PET-OMat-S (machine-learned potential) predicts that NaLiBa2As2 (P-62m) has a bulk modulus of 30 GPa.

Experimentally, NbAs (I41md) has a bulk modulus of 180 GPa (tetragonal, high-pressure XRD). optB88-vdW predicts that NbAs (I41md) has a bulk modulus of 156 GPa.